[DFT (r2SCAN)] YPd₃Si₂ (space group Imma): bulk modulus K = 152 GPa
[DFT (r2SCAN)] ZrVSi (space group P4/nmm): bulk modulus K = 163 GPa
[DFT (PBE)] TiNbRu₂ (space group P4/mmm): bulk modulus K = 225 GPa
[DFT (r2SCAN)] ScCuSi (space group P63/mmc): bulk modulus K = 111 GPa
[DFT (r2SCAN)] MgMo₂S₄ (space group P-1): bulk modulus K = 95 GPa
[r2SCAN+U] Mg₃Cr₂Si₃O₁₂ garnet: bulk modulus K = 164 GPa
[DFT (r2SCAN)] La₂Ni₆Be₁₁ (space group R-3m): bulk modulus K = 120 GPa
[DFT (r2SCAN)] Na₂PtHgBi₂ (space group I-42d): bulk modulus K = 43 GPa
[DFT (r2SCAN)] YSiTe (space group Pnma): bulk modulus K = 56 GPa
[DFT (r2SCAN)] RbPt₂HgTl (space group I-4m2): bulk modulus K = 66 GPa
[DFT (r2SCAN)] ScCoIr₂B₂ (space group Cmmm): bulk modulus K = 263 GPa
[DFT (PBE)] VFe₂B (space group Fm-3m): bulk modulus K = 282 GPa
[DFT (r2SCAN)] MgRuSi (space group Pnma): bulk modulus K = 145 GPa
[DFT (r2SCAN)] YNiAl (space group P-62m): bulk modulus K = 99 GPa
[r2SCAN+U] BeAl₂VO₆ (space group P-1): bulk modulus K = 200 GPa
[r2SCAN+rVV10] NaLiBe₂N₂ (space group Aea2): bulk modulus K = 70 GPa
[DFT (r2SCAN)] shandite Co₃InSnS₂: bulk modulus K = 113 GPa
[DFT (r2SCAN)] Ti₃Os₂Ir (space group P-3m1): bulk modulus K = 258 GPa
[r2SCAN+rVV10] Cs₂K₂AuSb (space group P-6m2): bulk modulus K = 15 GPa
[DFT (r2SCAN)] L12 VPd₃: bulk modulus K = 179 GPa; vs measured: VPd3 (I4/mmm): bulk modulus = 180.3 GPa (ultrasonic sound velocities at 10 MHz)
[DFT (r2SCAN)] Li₃Ba₃Pb₂Bi (space group P-6m2), spin-restricted: bulk modulus K = 26 GPa
[DFT (r2SCAN)] WNiSi (space group Pnma): bulk modulus K = 266 GPa
[r2SCAN+rVV10] MgHg3Se4 (space group I-42m): bulk modulus K = 52 GPa
[DFT (PBE)] Ta₂Al₃C₄ (space group P6₃/mmc): bulk modulus K = 213 GPa
[DFT (PBE)] Mo₂BC (space group Cmcm): bulk modulus K = 318 GPa
[DFT (r2SCAN)] ScHf2NbCu2 (space group P4/mmm): bulk modulus K = 120 GPa
[DFT (r2SCAN)] Pb₂BrClF₂ (space group P4mm): bulk modulus K = 45 GPa
[DFT (r2SCAN)] V₃Sn (space group Pm-3n): bulk modulus K = 117 GPa
[r2SCAN+rVV10] CsNO₂ (space group P2₁): bulk modulus K = 20 GPa
[DFT (r2SCAN)] YBiThO6 (space group P1): bulk modulus K = 158 GPa
[DFT (r2SCAN)] GdPdGe2 (space group Cmcm): bulk modulus K = 101 GPa
[DFT (r2SCAN)] KCuBr₂ (space group Pa-3), spin-restricted: bulk modulus K = 10 GPa